DFT results

Zr2Ti2Cu2O (zirconium titanium copper oxide) (I4/mmm) was studied in r²SCAN, where its average volume per atom equals 15.5 A^3/atom. Y3Ni2IrAl3 (P-62m) was studied in r²SCAN, where its average volume per atom equals 18.6 A^3/atom. Within r2SCAN+rVV10, Al2Si3C4O (P2_1) is found to have an average volume per atom of 10.7 A^3/atom. Within r²SCAN, Sc3ZnO (scandium zinc oxide) (Pm-3m) is found to have an average volume per atom of 16.4 A^3/atom. Within r²SCAN, Ba3TiO5 (I4/mcm) is found to have an average volume per atom of 17.7 A^3/atom. Within r²SCAN, Ti4Pb4SrBa7O24 (R-3m) is found to have an average volume per atom of 14.1 A^3/atom. As measured, DyCo2Si2 (I4/mmm) has a volume of 15.10 Å³/atom (diffraction). DyCo2Si2 (dysprosium cobalt silicide) (I4/mmm) was studied in r²SCAN, where its average volume per atom equals 14.4 A^3/atom. Within r²SCAN, ZrNb2AlC2 (zirconium niobium aluminum carbide) (Cmcm) is found to have an average volume per atom of 14.2 A^3/atom. TlCuTiTe3 (thallium copper titanium telluride) (P2_1/m) was studied in r²SCAN, where its average volume per atom equals 27.9 A^3/atom. Within r²SCAN, CuBeAlSi2S7 (P31) is found to have an average volume per atom of 21.4 A^3/atom. Measurements on Zn3P2 (P42/nmc) find a volume of 18.59 Å³/atom (diffraction). alpha-trizinc diphosphide was studied in r²SCAN, where its average volume per atom equals 18.3 A^3/atom. Nb2IrB2 (niobium iridium boride) (Cmmm) was studied in GGA-PBEsol, where its average volume per atom equals 11.8 A^3/atom.